crystal  space group  functional  magnetization M [μ_B/atom]  experiment
Co$_{2}$AuAl$_{3}$  #123  r²SCAN  0.26  -
C16H14FeN5O3S  P-1  r2SCAN+rVV10  0.00  -
HfZrCo$_{2}$H$_{6}$  #38  r²SCAN  0.00  -
MnF$_{5}$  #62  r2SCAN+U+rVV10  0.33  -
Rb$_{2}$Li$_{2}$BaF$_{7}$  #139  r²SCAN  0.08  -
U$_{4}$PS$_{3}$  #166  r²SCAN  1.29  -
Mn$_{3}$VS$_{6}$  #146  r²SCAN  1.40  -
Ni$_{3}$MoO$_{4}$(TeO$_{3}$)$_{2}$  #19  r2SCAN+U  0.00  -
SrFeCl4  I4122  r2SCAN+U+rVV10  0.00  -
Gd(TeO$_{3}$)Br  #62  r²SCAN  0.00  -
Na$_{2}$Li$_{2}$MoO$_{4}$  #2  r2SCAN+U  0.00  -
Pd3ScO6  Cmmm  r²SCAN  0.00  -
MnFeAl2  Pmm2  r²SCAN  0.00  MnFeAl2 (alloy, Pm-3m): saturation moment per atom = 0.44 μB (2 K, SQUID)
Sc$_{5}$ZnIn$_{4}$  #123  r²SCAN  0.00  -
RhOF  #4  r²SCAN  0.00  -
MnInAlTe4  I-4  r2SCAN+rVV10  0.00  -